formula & symmetry & system & expt. & theory & remark & result \\
\hline
GaAlNSb & Cc & - & - & HSE06 & - & calculated direct band gap 1.560 eV \\
SrZrN$_{2}$ & P4/nmm & - & - & SCAN+rVV10 & - & calculated direct band gap 1.671 eV \\
yttrium sesquiselenide & C2/c & - & - & r2SCAN & - & calculated direct band gap 1.778 eV \\
A-type Y2O3 & P-3m1 & +5.4% shear strain between [0001] and [11-20] & unstrained Y2O3 (Ia-3): band gap 5.6 eV (approximate) & HSE06 & - & calculated direct band gap 5.932 eV \\
B$_{3}$N$_{2}$P & Imm2 & biaxially strained by +3.6% in the (100) plane & - & HSE06 & - & calculated direct band gap 1.119 eV \\
silicon phosphide & R3m & +1% uniaxial strain parallel to [1$\bar{1}$00] & unstrained SiP (Cmc21): band gap 1.71 eV & M06-SX & - & calculated direct band gap 2.730 eV \\
NaHg$_{2}$GaTe$_{4}$ & I$\bar{4}$2m & with the lattice vectors of AgHg$_{2}$GaTe$_{4}$ & - & r2SCAN & - & calculated direct band gap 0.710 eV \\
CuTlO$_{2}$ & R$\bar{3}$m & - & - & HISS & doubtful & calculated direct band gap 1.736 eV \\
Al3P2As & I-4m2 & +3% biaxial strain in the (001) plane, other dimensions held & - & HSE06 & - & calculated direct band gap 2.616 eV \\
ordered Hg$_{0.5}$Cd$_{0.5}$Se & Pmc2$_{1}$ & - & - & HSE06 & - & calculated direct band gap 0.669 eV \\
germanium(IV) chloride & I$\bar{4}$2m & - & - & HSE06+D3 & - & calculated direct band gap 6.069 eV \\
MgAg$_{2}$SiTe$_{4}$ & I$\bar{4}$2m & biaxially strained by -2% in the (100) plane & - & B1WC & - & calculated direct band gap 1.385 eV \\
B2NP & R3m & - & - & GW (G0W0@HSE06) & - & calculated direct band gap 2.808 eV \\
NaLiZnSiSe$_{4}$ & Pc & - & - & r2SCAN & - & calculated direct band gap 3.048 eV \\
ordered In$_{0.2}$Al$_{0.8}$P$_{0.6}$As$_{0.4}$ & R3m & at 3 GPa & - & HSE06 & - & calculated direct band gap 2.717 eV \\
trigonal selenium & - & - & smallest direct gap 1.95 eV (at an unstated temperature) & HSE06+D3(BJ) & - & calculated direct band gap 1.792 eV \\
monoclinic Ba$_{2}$BiTaO$_{6}$ & - & - & Ba2BiTaO6 (R-3): band gap 3.2 eV (film, 40 nm, optical absorption) & M05 & - & calculated direct band gap 4.548 eV \\
ordered CuIn$_{0.5}$Ga$_{0.5}$Se$_{2}$ & I$\bar{4}$2m & - & - & HSE06 & - & calculated direct band gap 0.827 eV \\
In$_{2}$AlPSb$_{2}$ & Cm & at 2 GPa & - & LAK & - & calculated direct band gap 1.162 eV \\
RbAsCl$_{3}$F & P1 & biaxially strained by -1.5% in the (001) plane & - & r2SCAN0 & - & calculated direct band gap 5.814 eV \\
ScGaAlN$_{3}$ & P3m1 & (0001)-plane biaxial strain: +1.5%, cell clamped out of plane & - & HSE06 & - & calculated direct band gap 3.371 eV \\
ordered Si$_{0.5}$Ge$_{0.5}$ & P$\bar{3}$m1 & biaxially strained by +1.5% in the (0001) plane & - & HSE06 & - & calculated direct band gap 0.582 eV; ΔE vs. the undeformed cell 5.822 meV per atom; mean biaxial stress (tension positive) 3.064 GPa \\
Ca2ScIO6 & R3 & - & - & BLYP & - & calculated direct band gap 3.014 eV \\
CuBiS$_{2}$ & Pnma & -1.6% uniaxial strain parallel to [001] & unstrained CuBiS2 (Pnma): band gap 1.65 eV (approximate value) & HSE06 & - & calculated direct band gap 1.442 eV \\